Simulation summary

anticotunnite dilithium oxide, under 12 GPa pressure
functional: r²SCAN
average volume per atom: 7 A^3/atom
experiment: Li2O (Fm-3m) at ambient pressure: volume 8.18 Å³/atom (diffraction)

HfZr2CrC4 in P1, No. 1, ordered, space group P1
functional: PBEsol
average volume per atom: 12 A^3/atom

NbW6Al in P4/mmm, No. 123, +0.8% (001) biaxial strain
functional: PBEsol
average volume per atom: 16 A^3/atom

Hf3B2 in P4/mbm, No. 127
functional: PET-OMat-S (machine-learned potential)
average volume per atom: 15 A^3/atom